Within G0W0 from HSE06, rutile PtO2 in P42/mnm (start: HSE06) is found to have a least direct gap by G0W0 from HSE06 of 0.96 eV and an excess of the least direct gap over the band gap by G0W0 from HSE06 of 0.00 eV.

Experimentally, La4Sb3 (I-43d) has a volume of 31.89 Å³/atom (diffraction). Within PBEsol, at 300 K with vibrations, the lanthanum antimonide La4Sb3 in I-43d is found to have a volume at 300 K with vibrations by PBEsol of 31.60 Å³ per atom.

Within r2SCAN, dipotassium tetraiodozincate (K2ZnI4) in P21 is found to have a volume of 42.0 Å³/atom.

BaSi2B2O8 in Pnma (temperature: 300) was studied in r2SCAN, where its lattice thermal conductivity in its best direction at 300 K by the Boltzmann equation in r2SCAN equals 5.87 W/(m K), its mean lattice thermal conductivity with one isotope of each element at 300 K by the Boltzmann equation in r2SCAN equals 4.60 W/(m K), its share of the heat-carrying phonons' scattering that is by four-phonon collisions at 300 K by the Boltzmann equation in r2SCAN equals 6 % and its free path beyond which half of the heat is carried at 300 K by the Boltzmann equation in r2SCAN equals 43.8 nm.